Computed values

Experimentally, Cu (Fm-3m) has a volume of 11.83 Å³/atom (diffraction). At the r²SCAN level, copper shows a cell volume per atom of 11.4 Å^3/atom.